Task: estimate the r²SCAN+rVV10 result for Bi<sub>2</sub>O<sub>2</sub>BrCl (space group P4mm).
Answer: volume per atom 19.7 Å³ per atom

Task: estimate the r²SCAN+rVV10 result for Sr2ZnSb2 (space group Ibam).
Answer: volume per atom 31.5 Å³ per atom

Task: estimate the DFT-r2SCAN result for CaNi<sub>2</sub>Pt (space group R-3m).
Answer: volume per atom 15.6 Å³ per atom

Task: estimate the DFT-r2SCAN result for Ta6Ru5Pt (space group Immm).
Answer: volume per atom 15.8 Å³ per atom

Task: estimate the DFT-r2SCAN result for Ba<sub>4</sub>Sr<sub>5</sub>Ca<sub>3</sub> (space group P-1).
Answer: volume per atom 56.2 Å³ per atom

In the lab, Nb6C5 (C2/m) shows a volume of 12.00 Å³/atom (diffraction).
Q: What does DFT-r2SCAN give for Nb6C5 (space group P3112)?
A: The volume per atom is 12.2 Å³ per atom.

Task: estimate the r²SCAN+rVV10 result for C<sub>10</sub>H<sub>12</sub>FeN<sub>6</sub>O<sub>2</sub>PdS<sub>4</sub> (space group P-1).
Answer: volume per atom 12.2 Å³ per atom

Q: What does DFT-r2SCAN give for V<sub>2</sub>W<sub>3</sub>Al (space group C2/m)?
A: The volume per atom is 14.9 Å³ per atom.